DFT results

According to HSE06, Zn3CdS4 (Amm2) has a calculated Eg of 2.83 eV. Experimentally, Cd0.25Zn0.75S (alloy, P63mc) has a band gap of 3.2 eV (film, optical absorption). At the PBEsol level, ZnRh2 (Fd-3m) shows a calculated Eg of 0.00 eV. At the r2SCAN level, AlIrLa (P-62m) shows a calculated Eg of 0.00 eV. According to SOGGA, Ni2Co2GeSi (P4mm) has a calculated Eg of 0.00 eV. According to vdW-DF-cx, Li2ZnBr2Cl2 (Cmm2) has a calculated Eg of 4.06 eV. At the rVV10 level, InGaBi2S2 (Cm) (+3.38% shear strain between [001] and [010]) (remark: doubtful: the gap is so narrow that the bands may be crossed or inverted) shows a calculated Eg of 0.12 eV. At the PBEsol level, KInW2O8 (P-3m1) shows a calculated Eg of 4.59 eV. According to HSE03, GaIn3Sc3N7 (R3m) has a calculated Eg of 1.51 eV. According to HSE06, ScLaSb (I4/mmm) has a calculated Eg of 0.00 eV. According to HSE06, Ru3CN2 (Amm2) has a calculated Eg of 0.00 eV. At the LDA level, KIF2 (P63/mmc) shows a calculated Eg of 1.54 eV. At the DD-RSH-CAM level, cesium lead tribromide (CsPbBr3) (R-3c) shows a calculated Eg of 3.26 eV. According to r2SCAN50, LiScRhSb (F-43m) has a calculated Eg of 2.86 eV. At the evGW0@r2SCAN level, SnRbSe2F (P2_1/m) shows a calculated Eg of 2.40 eV. At the r2SCAN+rVV10 level, CoLaGe (P4/nmm) shows a calculated Eg of 0.00 eV. According to GW (G0W0@r2SCAN), Mg4HgS5 (R3m) has a calculated Eg of 2.60 eV. According to DD-r2SCANH, Cs2MgPbSe4 (I-42m) has a calculated Eg of 2.69 eV. At the HSE06 level, IrSc2Mg (Fm-3m) shows a calculated Eg of 0.00 eV. According to MS-PBEl, YMg5 (Cmmm) ([001]–[100] shear strain: +1.2%) has a calculated Eg of 0.00 eV. At the PBEsol level, CaLi2GeSe2S2 (Fmm2) shows a calculated Eg of 1.44 eV. According to HSE06, Fe2CaSi2 (I4/mmm) (-2% uniaxial strain parallel to [100]) has a calculated Eg of 0.00 eV. At the HSE06 level, CuRh2Si (P4/mmm) shows a calculated Eg of 0.00 eV. At the DD-RSH-CAM level, LiIBr2 (P6_3/mmc) shows a calculated Eg of 2.51 eV. At the M06-HF level, Hg4Be2TeSe5 (Cm) shows a calculated Eg of 5.85 eV.